Simulation summary

At the vdW-DF3-opt1 level, Sr2Ni2In3Sn3 in C2, #5 (remark: doubtful: it includes the strain energy of another functional's geometry) shows an energy of mixing from SrNiSn3 and SrNiIn3 in the I4mm structure of -15.60 meV/atom.
According to PBE0, InGa3P4 in Pm (at 1.5 GPa) (remark: without LO-TO splitting) has a highest zone-center phonon frequency of 398 cm⁻¹.
According to r²SCAN, CaAuP in Cmcm has a volume of 20.8 Å³ per atom. Experiment gives CaAuP (P63/mmc) a volume of 20.47 Å³/atom (diffraction).
According to PBEsol, ScIn3O6 in R3, #146 has an elastic constant C33 of 220.4 GPa, an elastic constant C44 of 65.40 GPa, a Poisson's ratio (Hill average) of 0.328, a longitudinal speed of sound in a polycrystal of 6.338 km/s, a transverse speed of sound in a polycrystal of 3.205 km/s and an elastic Debye temperature of 461.6 K.
At the PBEsol level, Mo3Sn in Pm-3n, #223 (in the unit cell of Mo3Al) shows an electron-phonon coupling constant λ of 0.379 and an electrons' mean free path at 300 K of 7.637 nm.
At the r2SCAN+rVV10 level, TaCo3 in I4/mmm shows a volume of 12.0 Å³ per atom. As measured, TaCo3 (Pm-3m) has a volume of 12.36 Å³/atom (diffraction).
At the SevenNet-0 (machine-learned potential) level, Y2Ni2Te in P-6m2, #187 shows a lowest optical phonon at the zone centre (negative if imaginary) of 85.54 cm⁻¹.
According to r2SCAN+D3(BJ), BiSbSeTe2 in P2/m, #10 has a hole mass (harmonic mean over directions) of 0.140 m_e.